the first transition state in the aqueous cleavage of the Si-O bond of Si(CH3)3-OSi(CH3)3 by OH⁻, 3 further explicit waters, etchant at 1 mol/L, associative path; at this point: Si-O forms by ωB97M-V/SMD//B3LYP-D4 -> Si–O(leaving group) Wiberg bond index 0.57, intrinsic atomic orbital (IAO) charge on the Si center 1.51 e, q_IAO(leaving O) -0.99 e, WBI of the forming Si–O bond 0.21
polar orthorhombic (Pca21) ZrO2 with Mg on 3.12% of the cation sites and compensating vacancies on 1.56% of the O sites, (001) thin film, in-plane biaxial strain -1%, one Zr31MgO63 quasirandom supercell, homogeneous ferroelectric switching with the path passing through the tetragonal polymorph by r2SCAN meta-GGA (remark: not checked against measurements) -> switching barrier E_b 32.9 meV per formula unit, energy of the polarization-reversed state with respect to the starting state, for a fixed dopant arrangement 8.6 meV per formula unit, switched charge density along c divided by two (P_s) 51.0 μC/cm2
Si(100)-(2×1), with one H on each dimer atom, reaction Si-H* + SiH4 → Si-SiH3* + H2, 1.18 nm² cell by optB88-vdW//r²SCAN+rVV10 (remark: not checked against measurements) -> reaction energy before product desorption, relative to the separated reactants -0.27 eV, E(separated products) − E(separated reactants) -0.22 eV, desorption energy E_des of the gas-phase product 0.05 eV
Ir(111)-(2×2)-O (θ = 1/4, fcc sites), surface Ir atom (bonded to H and 9 Ir, and to Si of the adsorbate; 1.1 Å below the adsorbate-free surface's top heavy atom) beside reacted SiH2 (split into SiH (on Ir and O) and H (on Ir)), surface coverage 0.98 nm⁻² by r²SCAN ΔSCF on r²SCAN+rVV10 geometries (remark: its lab check passed, but had no case like this; other products may be lower) -> Ir 4f7/2 XPS peak position on a Fermi-referenced binding-energy scale calibrated with one measured line 60.62 eV, Ir 4f7/2 binding energy shift relative to the substrate peak -0.19 eV, initial-state contribution to the substrate-referenced iridium 4f7/2 binding-energy shift -0.47 eV, Ir 4f7/2 core-level shift from the substrate line (final-state part only) 0.28 eV
Ar + Sr system (two neutral atoms in free space), spin-polarized (unrestricted), lowest state found by scalar-relativistic MP2 (remark: less sure, as one determinant describes the pair poorly; unlike r2SCAN's) -> number of excess majority-spin electrons at a distance of 1.1 Å 2
the reaction Rh(hfac)(CO)2(g) + 3 (CH3)2NNH2(g) → Rh(s) + 3 CH3NCH2(g) + 3 HCN(g) + 4 CO(g) + 1/2 H2(g) + 6 HF(g), hfac: hexafluoroacetylacetonate by CCSD(T) with measured sublimation enthalpies -> enthalpy change of the reaction at 298 K 1.66 eV
platinum dialuminide (space group Fm-3m), fluorite lattice, pulled along [100], free to deform laterally and in shear by r2SCAN meta-GGA -> length of the most stretched Al–Al bond at 0% tensile strain 2.949 angstrom, length of the most stretched Al–Al bond at 1% tensile strain 2.979 angstrom, length of the most stretched Al–Al bond at 2.5% tensile strain 3.023 angstrom, length of the most stretched Al–Al bond at 5% tensile strain 3.097 angstrom, length of the most stretched Al–Al bond at 7.5% tensile strain 3.171 angstrom
monoclinic ZrO2 (space group P21/c), Te on O's site, on the O site with 3 Zr neighbours at a mean 2.09 Å, net spin 0 μB at charge +2 and 1 μB at charge +1, in a metastable form at charge +1 by DD-r²SCAN (remark: it has rearranged away from the named sites; one charge is never the lowest (negative U); the host also self-traps holes; such values missed their lab check) -> full width at half maximum of the emission band at 0 K for hole capture at charge +1 0.51 eV
intermetallic LaCu2Sn2 (space group P4/nmm), r²SCAN geometry by r2SCAN meta-GGA -> ρ₀λ product along a (constant mean free path approximation) 15.0 ×10⁻¹⁶ Ω m², resistivity–mean free path product for transport along c, constant-λ approximation 25.5 ×10⁻¹⁶ Ω m², constant-mean-free-path ρλ (harmonic mean over the three principal axes) 17.3 ×10⁻¹⁶ Ω m²
BaPt (space group P63/mmc) by DFT (PBEsol) -> cell parameter a 5.003 angstrom, lattice parameter c 5.394 angstrom; vs experiment: a = 5.057, c = 5.42 Å (293 K, diffraction)
Ge_Sn in free-standing puckered monolayer SnS by r²SCAN+rVV10 -> ground-state charge for electron chemical potential at midgap 0.00 e
cubic boron arsenide (space group F-43m), Sb substitutional on B (SbB), charge 0, atom: As with 3 B at 2.03 to 2.05 Å and 1 Sb at 2.51 Å, 2.5 Å from the defect by r²SCAN ΔSCF (remark: such values missed their lab check; less sure, as charge may have moved towards the hole) -> As 3d core-level binding energy shift from the defect-free crystal -0.14 eV, final-state term of the As 3d CLS (referenced to the defect-free bulk) -0.35 eV
reaction Al(N(CH3)2)(CH3)* → Al(CH3)* + N(CH3)2* on Mo(110) by r²SCAN+rVV10//rev-vdW-DF2 (remark: the same calculation in rev-vdW-DF2 missed its lab check) -> activation energy (E_a) relative to the adsorbed reactant state 0.32 eV
amorphous InGaZnO_x (In/Ga/Zn molar ratio 3/1/2), O atom (bonded to 4 In; 3.83 Å from the defect) at interstitial H (charge -1; as H on metal; nearest metals In at 1.7 Å, Ga at 2.9 Å, In at 3.0 Å, In at 3.4 Å and In at 3.4 Å) by LAK on r²SCAN geometries (remark: such values missed their lab check; a learned potential made the glass; usually not the lowest form at this charge) -> ¹⁷O quadrupole coupling constant (C_Q) 2.37 MHz
a-Ga-Zn-O (cation ratio Ga:Zn = 5:1), O atom (neighbours Ga at 1.84 Å (which has 4 O), Ga at 1.88 Å (3 O), Ga at 1.93 Å (5 O); 2.98 Å from the defect) at an O vacancy (charge +1; the missing O was bonded to 3 Ga; nearest metals Ga at 1.7 Å, Ga at 1.8 Å, Ga at 2.3 Å, Ga at 3.4 Å and Ga at 3.4 Å) by LAK on r²SCAN geometries (remark: a learned potential made the glass; this form is never the stable one in HSE06) -> s-channel spin population in the atom's projector augmented-wave sphere 0.008 electrons, α minus β p-electron population in the atom's PAW sphere 0.058 electrons
bare TiN(100) slab, reaction RuCp2 → C10H9Ru* + H* (by C-H scission, with the H going to the surface's N; RuCp2 = bis(cyclopentadienyl)ruthenium) at a full inhibitor layer of butylphosphonic acid (bound by BuPO3H2 → PC4H10O3* + ½ H2; 5.6 per nm²), less one molecule per cell,, supercell area 1.78 nm², p_gas = 10 Pa by transition-state theory on r²SCAN+rVV10 (remark: not checked against measurements; a structure isn't fully relaxed; from a constrained structure, not a true saddle; with estimated vibrations) -> log10 of the attempt frequency for reaction from the adsorbed state in s⁻¹ at 250 °C 12.8, log10 of the first-order rate constant for reaction of the adsorbed species, in s⁻¹, at 250 °C -33.5